DFT (r2SCAN) run on Cd6Te5S (P-421m) finished: r2SCAN electronic dielectric constant = 7.24
r²SCAN+U run on CuMg12Ni4O18Sc (P4/nmm) finished: formation energy from the elements = -2.56 eV/atom
hybrid DFT (HSE06) run on As2B9NaP8 (C222) finished: calculated energy gap = 1.09 eV
r²SCAN+rVV10 run on Cu6Se8SiW (F-43m) finished: formation energy from the elements = -0.35 eV/atom
r²SCAN+rVV10 run on F8NaO4Rb4VW (P21/m), (0 0 1) facet finished: specific surface energy = 0.30 J/m2
DFT (r2SCAN) run on NaAlSi2C3 (P42/mmc) finished: formation energy from the elements = -0.02 eV/atom
DFT (r2SCAN) run on BiTe2 (P-3m1) finished: formation energy from the elements = -0.09 eV/atom
DFT (r2SCAN) run on ferroelectric lithium tantalate finished: volumetric mass density = 7.45 g/cm3, decomposition energy (negative if stable) = -38 meV/atom, cohesive energy (E_coh) = 6.56 eV/atom; vs experiment: density 7.45 g/cm³ (trigonal, single crystal, 298 K)
DFT (r2SCAN) run on ordered Hg0.5Cd1.5Nb2O7 (C2) finished: magnetic moment per atom = 0.00 μ_B/atom
DFT (r2SCAN) run on Be11PtSe12 (Pmna), (3 0 1) facet (remark: perhaps lowered by a distortion) finished: specific surface energy = 0.31 J/m2
DFT (r2SCAN) run on LuAg4Sc3S8 (R3m) finished: formation energy from the elements = -1.44 eV/atom
DFT (r2SCAN) run on CGe3Mo2Nb3 (P63/mcm), (0001) facet finished: specific surface energy = 1.99 J/m2
r²SCAN+rVV10 run on BrCl4IK2PbSn (P-1), (1 0 -1) facet finished: specific surface energy = 0.25 J/m2
DFT (r2SCAN) run on ordered Mg0.5Hg0.5Zr8C4Te3 (P-6) finished: volumetric mass density = 7.23 g/cm3, decomposition energy (negative if stable) = 36 meV/atom, cohesive energy (E_coh) = 6.17 eV/atom, electronic DOS g(E_F) = 0.29 per eV per atom
hybrid DFT (HSE06) run on Si2Te2SeS (C2) finished: calculated lowest direct bandgap = 2.35 eV, calculated electronic band gap E_g with SOC included = 1.91 eV
hybrid DFT (HSE06) run on ordered Ba0.5Sr0.5TiO3 (C2/c) finished: calculated energy gap = 5.94 eV; vs experiment: Ba0.5Sr0.5TiO3 (alloy, Pm-3m): band gap 3.46 eV (film, optical absorption edge)
DFT (r2SCAN) run on In3Ni2 (P-3m1), (10-10) facet, NSP calculation finished: specific surface energy = 1.19 J/m2
r²SCAN+rVV10 run on Se4Te4Y5 (C2/m) finished: volume per atom = 31.9 Å³/atom
r²SCAN+D4 run on AgTe (P-3m1) finished: volume per atom = 27.6 Å³/atom; vs experiment: AgTe (Pnma): volume 25.74 Å³/atom (diffraction)
DFT (r2SCAN) run on N3PaSr2 (C2/m), (1 0 -1) facet finished: valence band maximum below the vacuum level = 2.79 eV
DFT (PBEsol) run on Mg32TeSe25S6 (P-6m2) finished: shear modulus = 36 GPa, elastic modulus = 91 GPa
DFT (r2SCAN) run on Ge3Zr5 (I4/mcm) finished: volume per atom = 19.8 Å³/atom
r²SCAN+rVV10 run on Cs2HfMgS4 (Fddd) finished: volume per atom = 33.0 Å³/atom
DFT (r2SCAN) run on GaN2Y (Pna21), (1 0 0) facet finished: specific surface energy = 1.30 J/m2
the study of adsorption in HSE06+D4 (starting from r²SCAN's structures) run on BiGaO3 (Pcca), (010) surface, slab: large finished: energy of adsorption of OH from the D4-corrected HSE06 hybrid functional = 2.25 eV
hybrid DFT (HSE06) run on CoGeMgMnO6 (R3) finished: magnetic moment per atom = 0.00 μ_B/atom
the study of adsorption in HSE06 (starting from r²SCAN+rVV10's structures) run on ordered Cd0.8Zn0.2Te (I-4), (1 2 0) facet finished: energy of oxygen adsorption with the Heyd–Scuseria–Ernzerhof (HSE06) functional = 2.09 eV, energy of sulfur adsorption with the Heyd–Scuseria–Ernzerhof (HSE06) functional = 0.78 eV, difference in adsorption energies (O minus S) at the HSE06 level = 1.31 eV
r²SCAN+rVV10 run on Ba3TeO6 (R-3) finished: volume per atom = 18.5 Å³/atom
DFT (r2SCAN) run on HfPd2Pt6 (P-31m) finished: formation energy from the elements = -0.51 eV/atom
DFT (r2SCAN) run on Ca2Mo2O12RbRe (C2/c) finished: formation energy from the elements = -2.45 eV/atom
PBEsol, with the gap widened to HSE06's run on wurtzite beryllium telluride (P63mc), carriers: holes finished: ε_∞ (scissor-corrected to the HSE06 gap) = 6.8, static dielectric constant with the band gap corrected to the HSE06 value = 7.9
DFT (r2SCAN) run on Zn2(C2H8N2)(HPO3)2 (P21/c) finished: volumetric mass density = 2.37 g/cm3, decomposition energy (negative if stable) = 73 meV/atom, cohesive energy (E_coh) = 4.12 eV/atom